{"formula": "SrPbGe2O6", "sg": "P4/mmm", "case": "+1.5% uniaxial strain along [001]", "xc": "r2SCAN meta-GGA", "volume [Å³ per atom]": 11}
{"formula": "YF3", "sg": "Pm-3m", "xc": "r2SCAN meta-GGA", "volume [Å³ per atom]": 21, "experimental value": "YF3 (Pnma): volume 11.96 Å³/atom (diffraction)"}
{"formula": "ordered In0.5Al0.5P0.5Sb0.5", "sg": "P3m1", "case": "(10-10) plane strained biaxially by -0.8%", "xc": "SevenNet-l3i5 (machine-learned potential)", "volume [Å³ per atom]": 28}
{"formula": "NbSe4V", "sg": "Cmmm", "xc": "DFT (PBE)", "volume [Å³ per atom]": 23}
{"formula": "C2HfN5Ti6", "sg": "R3m", "xc": "DFT (PBEsol)", "volume [Å³ per atom]": 10}
{"formula": "Cr2FeNRu", "sg": "P4/mmm", "case": "(110) plane strained biaxially by +1%", "xc": "PET-OMat-S (machine-learned potential)", "volume [Å³ per atom]": 11}
{"formula": "ordered In1.5Al0.5O3", "sg": "R3", "case": "(0001) plane strained biaxially by -3.6%", "xc": "PBE+D3(BJ)", "volume [Å³ per atom]": 11}
{"formula": "ordered Ge0.75Sn0.25", "sg": "P3m1", "xc": "r²SCAN+D3(BJ)", "volume [Å³ per atom]": 26}
{"formula": "Ga3NAs2", "sg": "I-4m2", "xc": "DFT (PBEsol)", "volume [Å³ per atom]": 18}
{"formula": "AlB2-type titanium diboride", "xc": "DFT (PBEsol)", "volume [Å³ per atom]": 8, "experimental value": "volume 8.59 Å³/atom (diffraction)"}
{"formula": "galena (PbS)", "sg": "Fm-3m", "case": "+2.4% uniaxial strain along [001]", "xc": "r2SCAN meta-GGA", "volume [Å³ per atom]": 27, "experimental value": "unstrained PbS (Fm-3m): volume 25.86 Å³/atom (120 K, diffraction)"}
{"formula": "rock-salt rubidium chloride", "xc": "PBE+D3", "volume [Å³ per atom]": 38, "experimental value": "volume 35.63 Å³/atom (diffraction)"}
{"formula": "K2OsCl5Br", "sg": "I4mm", "xc": "DFT (PBE)", "volume [Å³ per atom]": 28}
{"formula": "B4N3P", "sg": "Amm2", "xc": "vdW-DF-cx", "volume [Å³ per atom]": 7}
{"formula": "K3O6SbV2", "sg": "C2/m", "xc": "PBE+U", "volume [Å³ per atom]": 14}
{"formula": "Cd2Te3Zn", "sg": "Cmc21", "case": "(010) plane strained biaxially by +2%", "xc": "DFT (PBE)", "volume [Å³ per atom]": 35}
{"formula": "wurtzite BP", "sg": "P63mc", "xc": "DFT (PBE)", "volume [Å³ per atom]": 12, "experimental value": "BP (F-43m): volume 11.77 Å³/atom (diffraction)"}
{"formula": "SeTe5Zn6", "sg": "Cmmm", "xc": "r2SCAN meta-GGA", "volume [Å³ per atom]": 23}
{"formula": "CuLaO4Sr", "sg": "I4mm", "case": "(001) plane strained biaxially by -3%", "xc": "r2SCAN meta-GGA", "volume [Å³ per atom]": 13}
{"formula": "As4BGaIn2", "sg": "I-4", "case": "(100) plane strained biaxially by +2%", "xc": "PET-OMat-S (machine-learned potential)", "volume [Å³ per atom]": 24}
{"formula": "cobalt monosilicide", "sg": "Pnma", "xc": "PET-OMat-S (machine-learned potential)", "volume [Å³ per atom]": 12}
{"formula": "MoReTe4", "sg": "P-6m2", "xc": "rev-vdW-DF2", "volume [Å³ per atom]": 26}
{"formula": "MoS3Ti", "sg": "P21/m", "case": "(001) plane strained biaxially by -2.25%", "xc": "MACE-MPA-0 (machine-learned potential)", "volume [Å³ per atom]": 16}
{"formula": "ordered Pb3ZnS1.5Se2.5", "sg": "Pm", "xc": "PET-OMAD-S (machine-learned potential)", "volume [Å³ per atom]": 26}
{"formula": "ordered As2S2Te0.5Se0.5", "sg": "Imm2", "case": "uniaxial strain ∥ [100]: -3%", "xc": "DFT-LDA", "remark": "doubtful: it relaxed to a cell whose proportions differ from the given one's by over 8%", "volume [Å³ per atom]": 23}
{"formula": "titanium orthosilicate", "sg": "Cmcm", "xc": "rigid-ion Morse (force field)", "volume [Å³ per atom]": 11}
{"formula": "Mo6PbS8", "sg": "R-3", "case": "(0001) plane strained biaxially by +1.2%", "xc": "DFT (PBEsol)", "volume [Å³ per atom]": 18, "experimental value": "unstrained Mo6PbS8 (R-3): volume 18.63 Å³/atom (diffraction)"}
{"formula": "delafossite AgLuO2", "case": "uniaxial strain ∥ [11-20]: +1.5%", "xc": "DFT (PBEsol)", "volume [Å³ per atom]": 16}
{"formula": "Ag4In", "sg": "P-6m2", "xc": "PET-OMat-S (machine-learned potential)", "volume [Å³ per atom]": 19}
{"formula": "polar orthorhombic zirconium dioxide", "case": "(001) plane strained biaxially by +2%", "xc": "LAK", "volume [Å³ per atom]": 12, "experimental value": "unstrained ZrO2 (Pca21): volume 11.28 Å³/atom (diffraction)"}
{"formula": "AlO3Y", "sg": "P3m1", "xc": "vdW-DF-cx", "volume [Å³ per atom]": 12, "experimental value": "AlO3Y (P63/mmc): volume 12.34 Å³/atom (diffraction)"}
{"formula": "ordered VSi0.75Ge0.25", "sg": "Pmmm", "xc": "PET-OMAD-S (machine-learned potential)", "volume [Å³ per atom]": 13}